Al2B2N3Sb [Amm2], at 8 GPa by DFT-PBEsol -> longest distance from B to its first shell of neighbours 1.451 Å, change in volume -8.954 %
BaAlPO3F2 [P-62c, hexagonal] by PBE+D4 -> computed smallest direct gap 0.556 eV
Ta2O5 [Cmmm] by DFT-r2SCAN -> volume 14 Å³/atom; vs expt.: Ta2O5 (Pmmm): volume = 12.73 Å³/atom (diffraction)
CrSe [P63/mmc] by WC -> net magnetic moment 0.0 μB/atom
Na2PdCrF7 [Imma, orthorhombic] by PBE+U -> net magnetic moment 0.1 μB/atom
BaAg2S2 [P-3m1, trigonal], +3% (10-10) biaxial strain by MACE-MPA-0 (machine-learned potential) -> energy relative to the unstrained cell 11.99 meV/atom, mean in-plane stress, positive in tension 2.517 GPa
TiNiGe2 [Pmn21], -1.5% uniaxial strain along [100] by DFT-PBE -> density of states within about 0.2 eV of the Fermi level 0.480 states/eV per atom, energy relative to the unstrained cell 1.427 meV/atom, uniaxial stress, positive in tension -2.050 GPa
Pt3Cd3In2 [Pmm2] by PET-OMAD-S (machine-learned potential) -> bulk modulus 120 GPa